Calculated properties

We ran DFT (PBEsol) on MgZn2Te3 (P3m1) and found that its lattice constant a is 4.359 Å, its lattice constant c is 21.64 Å, its density is 5.017 g/cm³ and its mean distance to the nearest neighbour is 2.661 Å.
We ran DFT (PBEsol) on Co2Ni2PbGe (P3m1) (at 5 GPa) and found that its lattice constant a is 4.001 Å, its lattice constant c is 5.436 Å, its density is 11.35 g/cm³ and its mean distance to the nearest neighbour is 2.367 Å.
When HfSi5N8 (I-4) is calculated with DFT (PBEsol), the lattice constant a is 6.673 Å, the lattice constant c is 6.584 Å, the density is 4.882 g/cm³, the mean distance to the nearest neighbour is 1.758 Å, the shortest distance from N to its first shell of neighbours is 1.710 Å and the longest distance from N to its first shell of neighbours is 1.810 Å.
When GeSi2N4 (Cc) is calculated with DFT (PBE), the lattice constant a is 6.581 Å, the lattice constant b is 9.398 Å, the lattice constant c is 5.724 Å, the density is 4.232 g/cm³, the mean distance to the nearest neighbour is 1.763 Å and the β of the conventional cell is 125.0 °.
We ran r2SCAN meta-GGA on Ag6AsPS6 (R3) (uniaxial strain ε = -1.2% along [0001]) and found that its lattice constant a is 10.64 Å, its lattice constant c is 9.137 Å, its density is 5.254 g/cm³, its mean distance to the nearest neighbour is 2.308 Å, its shortest distance from As to its first shell of neighbours is 2.284 Å and its longest distance from As to its first shell of neighbours is 2.284 Å.
When Pt is calculated with DFT-LDA, the lattice constant a is 3.889 Å, the density is 22.02 g/cm³ and the mean distance to the nearest neighbour is 2.750 Å. In experiments on it, a = 3.92 Å (fcc) and the density is 21.37 g/cm³ (fcc, 293 K).
We ran r2SCAN meta-GGA on Ta6NbC7 (Immm) ((001) plane strained biaxially by -0.5%) and found that its lattice constant a is 3.138 Å, its lattice constant b is 4.447 Å, its lattice constant c is 22.16 Å, its density is 13.56 g/cm³, its mean distance to the nearest neighbour is 2.221 Å and its shortest distance from C to its first shell of neighbours is 2.215 Å.
When BaSrTi2O6 (Amm2) (+3% uniaxial strain along [010]) is calculated with DFT (PBE), the lattice constant a is 3.940 Å, the lattice constant b is 8.157 Å, the lattice constant c is 8.089 Å, the density is 5.324 g/cm³, the mean distance to the nearest neighbour is 2.091 Å and the shortest distance from Ba to its first shell of neighbours is 2.805 Å.
When hexagonal Gd2O3 (P-3m1) (uniaxial strain ε = +1.6% along [0001]) is calculated with DFT (PBE), the lattice constant a is 3.729 Å, the lattice constant c is 6.056 Å, the density is 8.255 g/cm³, the mean distance to the nearest neighbour is 2.324 Å, the shortest distance from Gd to its first shell of neighbours is 2.247 Å and the longest distance from Gd to its first shell of neighbours is 2.629 Å. Measurements on unstrained Gd2O3 (Ia-3) find a density of 7.41 g/cm³ (288 to 298 K).
We ran DFT (PBE) on Ga2AlN2P (P3m1) ((0001) plane strained biaxially by -0.75%) and found that its lattice constant a is 3.373 Å, its lattice constant c is 16.97 Å, its density is 4.476 g/cm³, its mean distance to the nearest neighbour is 2.021 Å, its shortest distance from Al to its first shell of neighbours is 1.908 Å and its longest distance from Al to its first shell of neighbours is 2.009 Å.
When Pd4Au3Ag (C2/m) (+3% biaxial strain in the (100) plane) is calculated with DFT (PBE), the lattice constant a is 12.10 Å, the lattice constant b is 2.940 Å, the lattice constant c is 9.728 Å, the density is 13.84 g/cm³, the mean distance to the nearest neighbour is 2.825 Å and the shortest distance from Pd to its first shell of neighbours is 2.816 Å.
When AlWMo (Imm2) (at 16 GPa) is calculated with DFT (PBE), the lattice constant a is 2.643 Å, the lattice constant b is 4.179 Å, the lattice constant c is 7.989 Å, the density is 11.55 g/cm³ and the mean distance to the nearest neighbour is 2.622 Å.
We ran DFT (PBEsol) on zinc-blende CdSe ((111) plane strained biaxially by -1.5%) and found that its lattice constant a is 6.058 Å, its density is 5.722 g/cm³, its mean distance to the nearest neighbour is 2.621 Å, its shortest distance from Cd to its first shell of neighbours is 2.621 Å, its longest distance from Cd to its first shell of neighbours is 2.629 Å and its strain normal to the (111) plane is 1.373 %. In experiments on unstrained CdSe (sphalerite, F-43m), a = 6.05 Å (298 K). In experiments on unstrained CdSe (zinc blende, F-43m), the density is 5.66 g/cm³.
When Sn2C3Si3 (Cm) is calculated with r2SCAN meta-GGA, the lattice constant a is 11.42 Å, the lattice constant b is 3.471 Å, the lattice constant c is 6.239 Å, the density is 4.841 g/cm³, the mean distance to the nearest neighbour is 1.913 Å and the β of the conventional cell is 97.28 °.
We ran DFT (PBEsol) on ZrPtCo2Si4 (Pm) (at 8 GPa) and found that its lattice constant a is 4.224 Å, its lattice constant b is 4.047 Å, its lattice constant c is 6.109 Å, its density is 8.218 g/cm³ and its mean distance to the nearest neighbour is 2.303 Å.
We ran DFT (PBEsol) on AlAs (uniaxial strain ε = -0.75% along [111]) and found that its lattice constant a is 5.673 Å, its density is 3.707 g/cm³, its mean distance to the nearest neighbour is 2.451 Å, its shortest distance from As to its first shell of neighbours is 2.451 Å, its longest distance from As to its first shell of neighbours is 2.458 Å and its mean transverse strain is 0.162 %. In experiments on unstrained AlAs (cubic, F-43m), a = 5.662 Å and the density is 3.76 g/cm³ (300 K).
We ran DFT (PBEsol) on Tl2Y2S3O (Pm) (+1% biaxial strain in the (001) plane) and found that its lattice constant a is 6.696 Å, its lattice constant b is 3.842 Å, its lattice constant c is 7.776 Å, its density is 6.069 g/cm³, its mean distance to the nearest neighbour is 2.604 Å and its shortest distance from Y to its first shell of neighbours is 2.177 Å.
We ran r2SCAN+D3(BJ) on TaWMoS6 (P3m1) and found that its lattice constant a is 3.222 Å, its lattice constant c is 18.30 Å, its density is 6.590 g/cm³, its mean distance to the nearest neighbour is 2.423 Å, its shortest distance from W to its first shell of neighbours is 2.414 Å and its longest distance from W to its first shell of neighbours is 2.416 Å.
We ran PBE+D3(BJ) on BeCl2 (P-3m1) (+0.8% uniaxial strain along [1-100]) and found that its lattice constant a is 3.249 Å, its density is 2.540 g/cm³, its mean distance to the nearest neighbour is 2.242 Å, its shortest distance from Cl to its first shell of neighbours is 2.242 Å, its longest distance from Cl to its first shell of neighbours is 2.271 Å and its mean transverse strain is -0.223 %. Experimentally, unstrained BeCl2 (orthorhombic, Ibam) has a density of 1.9 g/cm³.
When rock-salt EuS (uniaxial strain ε = -0.8% along [111]) is calculated with DFT (PBE), the lattice constant a is 5.828 Å, the density is 6.175 g/cm³, the mean distance to the nearest neighbour is 2.914 Å, the shortest distance from Eu to its first shell of neighbours is 2.914 Å, the longest distance from Eu to its first shell of neighbours is 2.914 Å and the mean transverse strain is 0.217 %. Measurements on unstrained EuS (cubic, Fm-3m) find a density of 5.75 g/cm³ (theoretical density). Measurements on unstrained EuS (rocksalt, Fm-3m) find a = 5.968 Å (298.15 K).
We ran DFT (PBE) on La-123 (Ba2LaCu3O7) (uniaxial strain ε = -1% along [001]) and found that its lattice constant a is 3.923 Å, its lattice constant b is 3.991 Å, its lattice constant c is 11.80 Å, its density is 6.434 g/cm³, its mean distance to the nearest neighbour is 2.130 Å and its shortest distance from Cu to its first shell of neighbours is 1.870 Å. In the lab, Ba2LaCu3O7 (Pmmm) shows a = 3.897, b = 3.934, c = 11.791 Å (X-ray powder diffraction, on the paper's own axes).
We ran PBE+D3(BJ) on MoReP2Cl2 (P-6m2) (at 3 GPa) and found that its lattice constant a is 2.962 Å, its lattice constant c is 12.47 Å, its density is 7.271 g/cm³, its mean distance to the nearest neighbour is 2.488 Å, its shortest distance from P to its first shell of neighbours is 2.450 Å and its longest distance from P to its first shell of neighbours is 2.450 Å.
We ran DFT-LDA on Zn6WO8 (Fm-3m) (at 2 GPa) and found that its lattice constant a is 8.513 Å, its density is 7.580 g/cm³, its mean distance to the nearest neighbour is 2.060 Å, its shortest distance from Zn to its first shell of neighbours is 2.128 Å, its longest distance from Zn to its first shell of neighbours is 2.133 Å and its change in volume is -1.411 %.
We ran DFT (PBE) on MnFePt2 (Pmmm) and found that its lattice constant a is 2.778 Å, its lattice constant b is 3.695 Å, its lattice constant c is 5.548 Å, its density is 14.61 g/cm³ and its mean distance to the nearest neighbour is 2.692 Å.